Task: estimate the rev-vdW-DF2 result for PdTa2 (P4/nmm, tetragonal) (shear strain of +2.25% between the [001] and [100] directions).
Answer: DOS within ~0.2 eV of EF 0.811 states/eV per atom

Task: estimate the r2SCAN+SOC result for GaTa8 (I4/mmm, tetragonal).
Answer: DOS within ~0.2 eV of EF 0.898 states/eV per atom

Q: What does r2SCAN+D3(BJ) give for HfSe4Sn (C2/m, monoclinic) (lattice parameters set to HfSnS4 values)?
A: The DOS within ~0.2 eV of EF is 0.145 states/eV per atom.

Task: estimate the r2SCAN+SOC result for Ir2PdZn4 (I4/mmm).
Answer: DOS within ~0.2 eV of EF 0.227 states/eV per atom

Task: estimate the HISS result for Pd2Ta (Immm, orthorhombic).
Answer: DOS within ~0.2 eV of EF 0.431 states/eV per atom and mean magnitude of the group velocity on the Fermi surface 5.832 10⁵ m/s

Q: What does BLYP give for Mn2P (I4/mcm, tetragonal)?
A: The DOS within ~0.2 eV of EF is 1.242 states/eV per atom.

Task: estimate the AM05 result for GeTi3Zn2 (P4/mmm, tetragonal).
Answer: DOS within ~0.2 eV of EF 0.964 states/eV per atom and maximum local spin moment 0.002 μB

Task: estimate the DFT (r2SCAN) result for CuRh2Ta (P4/mmm, tetragonal).
Answer: DOS within ~0.2 eV of EF 0.154 states/eV per atom, mean magnitude of the group velocity on the Fermi surface 5.808 10⁵ m/s, free-carrier plasma energy averaged over all directions 3.339 eV, intraband plasma energy for polarisation parallel to the basal plane 3.469 eV, unscreened plasma frequency along c 3.061 eV and direction-averaged resistivity scaling figure of merit (ρ0λ) 31.06 10⁻¹⁶ Ω m²

Q: What does AM05 give for BaPdCuGa (R3m) (-1.5% biaxial strain in the (0001) plane)?
A: The DOS within ~0.2 eV of EF is 0.634 states/eV per atom, the mean magnitude of the group velocity on the Fermi surface is 5.052 10⁵ m/s and the average in-plane stress (tensile positive) is -2.388 GPa.

Task: estimate the AM05 result for AlNb6V (Cmmm, orthorhombic).
Answer: DOS within ~0.2 eV of EF 1.126 states/eV per atom

Task: estimate the DFT (LDA) result for LiPtSnZn (F-43m, cubic).
Answer: DOS within ~0.2 eV of EF 0.257 states/eV per atom, mean magnitude of the group velocity on the Fermi surface 9.964 10⁵ m/s, G_VRH 29.14 GPa, E_VRH 80.80 GPa, c11 130.0 GPa and c12 112.6 GPa

Q: What does DFT (r2SCAN) give for Y4AsP2Se (P2/m) (-0.75% biaxial strain in the (001) plane)?
A: The DOS within ~0.2 eV of EF is 0.206 states/eV per atom, the ΔE vs. the undeformed cell is 1.376 meV atom⁻¹ and the average in-plane stress (tensile positive) is -1.260 GPa.

Q: What does SCAN give for In4Pt (Pm-3m, cubic)?
A: The DOS within ~0.2 eV of EF is 0.533 states/eV per atom.

Task: estimate the MS-PBEl result for Sr4Zn (I4/mmm, tetragonal).
Answer: DOS within ~0.2 eV of EF 0.922 states/eV per atom

Task: estimate the DFT (PBEsol) result for Mg4TiAg (P4/mmm) (on the lattice of Mg4ScAg).
Answer: DOS within ~0.2 eV of EF 0.688 states/eV per atom, free-carrier plasma energy averaged over all directions 3.939 eV, intraband plasma energy for polarisation parallel to the basal plane 4.497 eV, unscreened plasma frequency along c 2.471 eV, direction-averaged resistivity scaling figure of merit (ρ0λ) 15.55 10⁻¹⁶ Ω m² and resistivity–mean free path product in the basal plane 12.08 10⁻¹⁶ Ω m²

Task: estimate the rVV10 result for MnNbTe4 (P2/m, monoclinic).
Answer: DOS within ~0.2 eV of EF 0.671 states/eV per atom, spin polarization near the Fermi level 11.72 %, G_VRH 13.80 GPa, E_VRH 35.93 GPa, maximum local spin moment 3.308 μB and Poisson's ratio (Hill) 0.302

Task: estimate the DFT (PBEsol) result for N5Ta3W2 (P-6m2, hexagonal) (lattice parameters set to Ta3Nb2N5 values).
Answer: DOS within ~0.2 eV of EF 0.370 states/eV per atom

Task: estimate the rMS-RPBEl result for Al2AuNb (P4/mmm, tetragonal) (+2% biaxial (100) strain at constant perpendicular cell length).
Answer: DOS within ~0.2 eV of EF 0.344 states/eV per atom, mean magnitude of the group velocity on the Fermi surface 4.850 10⁵ m/s, ΔE vs. the undeformed cell 12.45 meV atom⁻¹ and average in-plane stress (tensile positive) 6.084 GPa

Task: estimate the LDA (VWN) result for CuNbPdRu (Pmmm, orthorhombic).
Answer: DOS within ~0.2 eV of EF 0.269 states/eV per atom and mean magnitude of the group velocity on the Fermi surface 4.445 10⁵ m/s

Task: estimate the DFT (r2SCAN) result for Fe2Ga2S5 (P-3m1, trigonal) (under uniaxial strain of +2.4% in the [11-20] direction) (remark: not the ground state; doubtful: the run may have ended in a false, metastable or unconverged electronic or spin state).
Answer: DOS within ~0.2 eV of EF 0.566 states/eV per atom and spin polarization near the Fermi level -99.76 %

Q: What does DFT (PBEsol) give for CoPt3 (Pm-3m) (+3% biaxial strain in the (001) plane)?
A: The DOS within ~0.2 eV of EF is 1.436 states/eV per atom, the mean magnitude of the group velocity on the Fermi surface is 3.044 10⁵ m/s, the spin polarization near the Fermi level is -42.84 %, the maximum local spin moment is 1.984 μB, the ΔE vs. the undeformed cell is 23.64 meV atom⁻¹ and the average in-plane stress (tensile positive) is 8.304 GPa.
Experimentally, unstrained CoPt3 (Pm-3m) has an ordered moment of 1.64 μB (for Co, polarized neutron diffraction).

Task: estimate the rev-vdW-DF2 result for P2S4TiZr3 (Pm, monoclinic).
Answer: DOS within ~0.2 eV of EF 0.445 states/eV per atom

Task: estimate the r2SCAN+D3(BJ) result for Au2Ti (I4/mmm, tetragonal) ((100) biaxial strain, ε = -2.4%).
Answer: DOS within ~0.2 eV of EF 0.445 states/eV per atom, mean magnitude of the group velocity on the Fermi surface 3.101 10⁵ m/s, spin polarization near the Fermi level 35.50 % and maximum local spin moment 0.431 μB

Q: What does r2SCAN+SOC give for NbPt2 (Immm, orthorhombic) (+3% strain along the [010] axis, no transverse cell relaxation)?
A: The DOS within ~0.2 eV of EF is 0.544 states/eV per atom, the mean magnitude of the group velocity on the Fermi surface is 6.086 10⁵ m/s, the ΔE vs. the undeformed cell is 16.35 meV atom⁻¹ and the uniaxial stress σ (positive in tension) is 10.60 GPa.